First-principles data

We ran PET-OMat-S+D3(BJ) (machine-learned potential) on Hg₅STe₄ in Imm2 and found that its atomic volume is 33.1 Å^3/atom. Measurements on unstrained CuAs2O4 (tetragonal trippkeite (schafarzikite type), P42/mbc) find a saturation moment per atom of 0.15 μB (1.85 K, SQUID magnetization). We ran r²SCAN+D3(BJ) on CuAs2O4 in P42/mbc (+1.5% biaxial strain in the (110) plane, other dimensions held) and found that its magnetic moment per atom is 0.14 Bohr magnetons per atom. We ran HSEsol on NiPd3InSb in P3m1 and found that its calculated energy gap is 0.00 eV. We ran DFT-HSE06 on Mn3IrRhSe8 in Cm (at 2 GPa) (remark: not the ground state) and found that its calculated energy gap is 0.00 eV. When SnNiFe₂ in P4/mmm is calculated with DFT-r2SCAN, the calculated energy gap is 0.00 eV. In the lab, unstrained Hf3N4 (cubic Th3P4 type, I-43d) shows a band gap of 1.8 eV (nearly direct; spectroscopy combined with theory, soft X-ray spectroscopy). We ran DFT-HSE06 on cubic hafnium(IV) nitride ([111] axis strained by +2.4%, remaining dimensions unchanged) and found that its calculated energy gap is 1.96 eV. Measurements on unstrained VPt3 (I4/mmm) find a saturation moment per atom of 0.025 μB (4.2 K, high-field magnetization to 150 kOe). When D022 VPt3 in I4/mmm (-1.2% biaxial strain in the (001) plane) is calculated with DFT-PBEsol, the magnetic moment per atom is 0.13 Bohr magnetons per atom. When TaSn₂CrO₈ in Immm is calculated with DFT-PBEsol, the magnetic moment per atom is 0.25 Bohr magnetons per atom. When GaCo₂La₂ in R-3m is calculated with MACE-MPA-0 (machine-learned potential), the elastic stiffness c44 is 15.41 GPa, the Voigt-Reuss-Hill Poisson ratio ν_VRH is 0.314, the speed of sound (longitudinal, polycrystalline) is 3.638 km/s, the polycrystalline shear wave velocity is 1.894 km/s and the θD from the mean sound velocity is 218.1 K. When Ru₃CoNb₂ in Cmmm is calculated with PET-OMat-S (machine-learned potential) (remark: without LO-TO splitting), the ω_max(Γ) is 233 cm^-1. When CuBaSb in P6₃/mmc (under biaxial strain of +1.5% in the (10-10) plane) is calculated with CHGNet 0.3.0+D3(BJ) (machine-learned potential), the atomic volume is 28.3 Å^3/atom. We ran OFR2 on H4GeNCl3 in R3 and found that its median optical excitation energy is 7.418 eV. We ran MACE-MPA-0 (machine-learned potential) on Ga₂CoIr₂FeMn₂ in P-4m2 and found that its polycrystalline shear modulus in the Voigt-Reuss-Hill approximation is 75.07 GPa, its polycrystalline Young's modulus (Hill) is 198.6 GPa, its elastic stiffness c11 is 323.0 GPa, its elastic stiffness c12 is 73.16 GPa, its elastic stiffness c13 is 165.0 GPa and its elastic stiffness c33 is 230.0 GPa. We ran SevenNet-l3i5 (machine-learned potential) on Si₂CN₄ in Aea2 (-0.5% axial strain in the [010] direction) and found that its atomic volume is 13.4 Å^3/atom. When Ti₃S₃Se₂Te in P3m1 is calculated with optB88-vdW (remark: doubtful: it includes the strain energy of another functional's geometry), the E_f is -1.38 eV/atom. We ran DFT-r2SCAN on Ni₂CaAs₂ in P4/nmm (under biaxial strain of -3% in the (001) plane) (remark: doubtful: the k-mesh, or the interpolation on it, may be too coarse) and found that its density of states N(E) averaged over approximately EF ± 0.2 eV is 0.559 states/eV per atom. When Sn₃Pd in Cmce (under biaxial strain of +1% in the (001) plane) is calculated with DFT (LDA), the density of states N(E) averaged over approximately EF ± 0.4 eV is 0.389 states/eV per atom. When PtPd₂V₃ in P4/mmm is calculated with GW (G0W0 from PBE), the density of states N(E) averaged over approximately EF ± 0.2 eV is 0.821 states/eV per atom. We ran HSE06+D3 on AlGa₇Se₅S₃ in P3m1 (under 2 GPa) and found that its change in cell volume is -6.619 %. In experiments on Nb (Im-3m), the bulk modulus is 175.7 GPa (isothermal, diamond anvil cell XRD). When body-centered cubic niobium is calculated with CHGNet 0.3.0 (machine-learned potential), the bulk elastic modulus is 132 GPa. As measured, unstrained Ta2SnO6 (Cc) has a volume of 12.85 Å³/atom (diffraction). We ran r²SCAN+D3(BJ)-ATM on Ta2SnO6 in C2/c (+1% uniaxial strain along [010]) and found that its atomic volume is 12.9 Å^3/atom. We ran DFT-HSE06 on AlInTa2O8 in Cm and found that its average Al-site bond length (6 nearest neighbors) is 1.976 Å. When Sc4MgZnGa2 in P4/mmm is calculated with SevenNet-0 (machine-learned potential), the E_f is -0.46 eV/atom. When ZnCuBaGe₂ in I-4m2 is calculated with optB88-vdW, the E_f is -0.41 eV/atom. We ran DFT-HSE06 on In₂Te in Cm (remark: doubtful) and found that its density of states N(E) averaged over approximately EF ± 0.2 eV is 0.169 states/eV per atom. We ran DFT-r2SCAN on InLuCl₂Br₄ in C2 (remark: doubtful: it includes the strain energy of another functional's geometry) and found that its E_f is -1.77 eV/atom. When Ta₄HfC₃N in Cm (+0.5% axial strain in the [100] direction) is calculated with DFT-r2SCAN, the atomic volume is 12.3 Å^3/atom. When sodium disulfide in Cmce (shear strain of +2.25% between the [100] and [010] directions) is calculated with GLLB-SC, the reciprocal of the direction-averaged inverse hole effective mass is 1.777 m₀. We ran DFT-r2SCAN on Ca2Ag5Al2 in P4/mmm and found that its E_f is -0.20 eV/atom. When Pd₂PtFe in P3m1 (spin-parallel state) is calculated with optB86b-vdW, the atomic volume is 14.4 Å^3/atom. We ran DFT-HSE06 on RhCoF₆ in R-3 and found that its magnetic moment per atom is 0.50 Bohr magnetons per atom. We ran rVV10 on C₁₂H₁₀AgN₁₂ in P-1 (remark: doubtful: the cells may be in different spin or electronic states, so their differences needn't come from the stated change) and found that its calculated energy gap is 0.00 eV.